DFT-PBE run on Cd2MgS2Se (P3m1) finished: theoretical band gap = 1.03 eV
DFT-PBE run on CuCr2S4 (P2/m) finished: density = 4.223 g/cm³, mean distance to the nearest neighbour = 2.389 Å, lattice constant a = 5.677 Å, lattice constant b = 3.468 Å, lattice constant c = 5.914 Å, β of the conventional cell = 92.63 °
DFT-PBEsol run on RhIr2NbO8 (Imm2) finished: volume = 10.9 Å³ per atom
PET-MAD-S 1.6 (machine-learned potential) run on B2 PdIn (remark: without LO-TO splitting) finished: highest zone-center phonon frequency = 133 cm⁻¹
DFT-HSE06 run on cryolite-type Na3ScCl6, (001) in-plane biaxial strain of -1.6% finished: theoretical band gap = 5.68 eV
GLLB-SC run on BiScAl2O6 (I-42m), P = 16 GPa (remark: doubtful) finished: hole mass (harmonic mean over directions) = 0.861 m_e
PBE+D3(BJ) run on ordered TiS0.25Se1.5Te0.25 (P3m1), lattice parameters set to Hf4SSe6Te values (remark: doubtful) finished: density of states within about 0.4 eV of the Fermi level = 0.369 states/eV per atom
r2SCANh run on InGaAs2 (P3m1), on the lattice of InGaSb2 (remark: doubtful: the k-mesh, or the interpolation on it, may be too coarse) finished: theoretical smallest direct gap = 0.210 eV [measured: Ga0.5In0.5As (alloy, F-43m): band gap = 0.72 eV (polycrystal, 300 K, direct, n = 5e16 to 2.5e18 cm-3, photoconductivity)]
DFT-PBE run on CoAuIn4 (R-3m) finished: lattice constant a = 4.535 Å, lattice constant c = 22.51 Å, density = 8.884 g/cm³, mean distance to the nearest neighbour = 2.691 Å, shortest distance from In to its first shell of neighbours = 2.615 Å, longest distance from In to its first shell of neighbours = 3.216 Å
DFT-PBE run on calcite-type AlBO3 finished: shear modulus (Hill average) = 134.5 GPa, Young's modulus (Hill average) = 330.4 GPa, elastic constant C11 = 477.1 GPa, elastic constant C12 = 138.7 GPa, elastic constant C13 = 82.37 GPa
HSE06@PBE run on Na3HF2 (C2/m), -1.6% uniaxial strain along [100] finished: theoretical smallest direct gap = 5.410 eV
rev-vdW-DF2 run on Sn4AsF4Cl (Cm), (010) in-plane biaxial strain of +1% finished: energy relative to the unstrained cell = 0.267 meV/atom, mean in-plane stress, positive in tension = 0.478 GPa
HSE03 run on Cs2CoSe2 (Ibam) (remark: not the ground state) finished: net magnetic moment = 0.60 μB per atom
MACE-MPA-0 (machine-learned potential) run on TiSiO4 (Cmmm) finished: bulk modulus = 248 GPa
DFT-PBEsol run on WO3 (Pm-3m) finished: lowest optical phonon at the zone centre (negative if imaginary) = -247.9 cm⁻¹
SCAN run on MgO (F-43m) (remark: without LO-TO splitting) finished: highest zone-center phonon frequency = 519 cm⁻¹ [measured: MgO (rocksalt, Fm-3m): highest zone-centre phonon = 396.5 cm⁻¹ (single crystal, 295 K, infrared reflectance)]
DFT (LDA) run on monoclinic Cr3Se4, [010] axis strained uniaxially by -2% finished: density of states within about 0.2 eV of the Fermi level = 0.419 states/eV per atom, spin polarisation near the Fermi level = 13.53 %, largest spin moment on one atom = 3.325 μB, energy relative to the unstrained cell = 2.517 meV/atom, uniaxial stress, positive in tension = -2.247 GPa [measured: unstrained Cr3Se4 (C2/m): ordered moment = 3 μB (for Cr, 4.2 K, Cr II site)]
DFT-r2SCAN run on L12 Fe3Pt, (001) in-plane biaxial strain of -1.2% finished: net magnetic moment = 2.28 μB per atom [measured: unstrained Fe3Pt (Cu3Au (L1_2) type, ordered, Pm-3m): saturation moment per atom = 2.2 μB (extrapolated to 0 K, magnetization)]
AM05 run on RuFe3C4 (R3), -2.25% (11-20) biaxial strain, out-of-plane dimension fixed (remark: doubtful: it includes the strain energy of another functional's geometry) finished: energy relative to the unstrained cell = 16.02 meV/atom
MACE-MPA-0 (machine-learned potential) run on HfWSn2O8 (Pmmm) finished: bulk modulus = 186 GPa
MS2 run on LaYH6O6 (P-6), +1.2% biaxial strain in the (0001) plane finished: mean electron effective mass = 0.58 electron masses
DFT-PBEsol run on TiNbRu2 (P4/mmm), [110] axis strained uniaxially by -2.25% finished: mean transverse strain = 0.826 %
DFT (LDA) run on PtS2 (P-3m1), (0001) in-plane biaxial strain of +1.6% finished: energy relative to the unstrained cell = 6.832 meV/atom, mean in-plane stress, positive in tension = 4.309 GPa
HSE06@PBE run on ordered In0.5Ga0.5N (Pmn2_1), [010] axis strained uniaxially by +1% finished: theoretical band gap = 1.23 eV [measured: In0.5Ga0.5N (alloy, wurtzite, P63mc): band gap = 1.75 eV (film, 295 K, optical absorption)]
PBE+U run on NaCrSe2 (R-3m) finished: largest spin moment on one atom = 3.308 μB [measured: ordered moment = 2.36 μB (for Cr, powder neutron diffraction)]
PBE+rVV10L run on ordered Y3Sc0.5In0.5N4 (P2/m), (001) in-plane biaxial strain of +1% finished: hole mass (harmonic mean over directions) = 0.430 m_e
DFT-r2SCAN run on rock-salt InN (Fm-3m) finished: volume = 12.6 Å³ per atom [measured: InN (P63mc): volume = 15.39 Å³/atom (diffraction)]
SevenNet-0 (machine-learned potential) run on Sc2InGaS6 (R3) finished: formation energy = -1.18 eV per atom
revPBE run on NaLaHf2O6 (Cmmm) finished: volume = 13.9 Å³ per atom
LDA+U run on CaCr2O4 (Fd-3m), spins alternating (001) planes finished: net magnetic moment = 0.00 μB per atom
SevenNet-l3i5 (machine-learned potential) run on V2WTiO8 (Pm) finished: lowest optical phonon at the zone centre (negative if imaginary) = 76.22 cm⁻¹
DFT-PBE run on ordered W0.25Mo0.75N (C2/m), +1.5% (001) biaxial strain, out-of-plane dimension fixed finished: density of states within about 0.2 eV of the Fermi level = 0.491 states/eV per atom, energy relative to the unstrained cell = 12.15 meV/atom, mean in-plane stress, positive in tension = 12.33 GPa